When Cs2RbAl2AsSe3 [P2_1/m] is calculated with r2SCAN+rVV10, the G-modulus is 11 GPa and the E is 29 GPa.
We ran r²SCAN on Al3BO6 [Pnma] and found that its V/N is 8.2 Å³ per atom.
We ran r²SCAN on Ba2Pd6Si [Immm] and found that its heat of formation is -0.60 eV/atom.
We ran HSE06 on Ba2PbO4 [Cmce] and found that its calculated band-gap energy is 2.58 eV. In experiments on Ba2PbO4 (tetragonal, I4/mmm), the band gap is 1.7 eV (powder).
We ran HSE06 on FeSbO4 [I4_1md] and found that its V/N is 11.0 Å³ per atom.
We ran r²SCAN on Cu in dilute solid solution in FeIr3 [Pm-3m] and found that its solution energy of Cu relative to its pure element is 0.27 eV, its heat of solution of copper at its solubility limit is 0.27 eV, its misfit volume of Cu is -2.0 Å³ and its heat of solution at saturation minus that from the element is 0.00 eV.
When the (210) face of ordered Ba0.25Sr0.75BeF4 [Pm] is calculated with r²SCAN, the E_surf is 0.43 J/m2.
When ordered OsAsTe0.5Se0.5 [P2_1] is calculated with r2SCAN+rVV10, the calculated lowest direct bandgap is 1.27 eV.
We ran r²SCAN on Ti2CoAl3 [P6_3/mmc] and found that its bulk modulus is 135 GPa.
When AlSiS3 [R-3] is calculated with optB86b-vdW, the net spin moment is 0.00 μB per atom.
When PbTe15S7O52(SO4) [P1] (no spin) is calculated with r2SCAN+rVV10, the V/N is 14.3 Å³ per atom.
We ran r2SCAN+rVV10 on ordered PbMg0.5Zn3.5SnO4 [P1] (no spin) and found that its heat of formation is -1.34 eV/atom.
We ran r²SCAN on fluorite-type HgF2 and found that its G-modulus is 19 GPa and its E is 53 GPa.
We ran B3LYP on K23In(CN2)12 [Cm] and found that its calculated band-gap energy is 4.34 eV.
When RbIn9As8Te2 [R3m] is calculated with r2SCAN+rVV10, the V/N is 30.4 Å³ per atom.
When Na2MoO4 [Fddd] is calculated with r²SCAN, the heat of formation is -2.20 eV/atom. In experiments on Na2MoO4 (Fd-3m), the formation enthalpy is -364 kcal/mol (298 K).
We ran r²SCAN on SrLaTiN3 [C2/c] and found that its bulk modulus is 100 GPa.
We ran r2SCAN+rVV10 on Li2Ca2MgSn2Te6 [R-3m] and found that its formation energy with respect to competing phases is 37 meV/atom.
When the point defect V_{N}⁰ in Th5N6H2 [R-3m] is calculated with r²SCAN, the change in total supercell magnetisation on introducing a vacancy is 1 μB.
When LiSr7Ir16O48 [Cm] is calculated with r²SCAN, the D_calc is 7.40 g/cc, the formation energy with respect to competing phases is 33 meV/atom and the cohesive energy (E_coh) is 5.01 eV/atom.
We ran r²SCAN on MnPtSi [Pnma] and found that its V/N is 14.5 Å³ per atom.
When Ba10Ag9Te15 [Cm] is calculated with r²SCAN, the heat of formation is -1.26 eV/atom.
When the (110) face of MnRh2Ir2Ga3 [F-43m] (slab: large) is calculated with learned potential, on a structure that it relaxed and DFT didn't, the machine-learning force field (MLFF) adsorption energy ΔE_ads of O at a geometry relaxed only with the MLFF is 0.40 eV.
When La6Th2O8Te5 [I4/mmm] is calculated with r²SCAN, the G-modulus is 33 GPa and the E is 85 GPa.